Calculations on orthorhombic B$_{3}$As$_{2}$P (Cmc2$_{1}$) with DFT (r2SCAN) yield an energy of formation of -0.21 eV/atom.
Calculations on CdF2·H2O (P21) with r2SCAN+rVV10 yield an energy of formation of -1.78 eV/atom.
Calculations on trigonal Y$_{7}$Ir$_{16}$SbO$_{48}$ (P$\bar{3}$1m) with DFT (r2SCAN) yield an energy of formation of -1.57 eV/atom.
Calculations on rhombohedral Ta$_{16}$W$_{16}$O$_{87}$Te (R3m) with r2SCAN+rVV10 yield an energy of formation of -2.62 eV/atom.
With DFT (r2SCAN), we obtain for orthorhombic NiOsIr (Imm2) an energy of formation of 0.01 eV/atom.
With r2SCAN+U, we obtain for Ni27Os2O30 (P-1) an energy of formation of -1.13 eV/atom.
With r2SCAN+rVV10, we obtain for rhombohedral MgB$_{2}$N$_{2}$ (R$\bar{3}$m) an energy of formation of -0.75 eV/atom.
Calculations on orthorhombic InP (Pnnm) with r2SCAN+rVV10 yield an energy of formation of -0.27 eV/atom. In experiments on InP (F-43m), the formation enthalpy is -75 kJ/mol (298 K, thermochemical tables).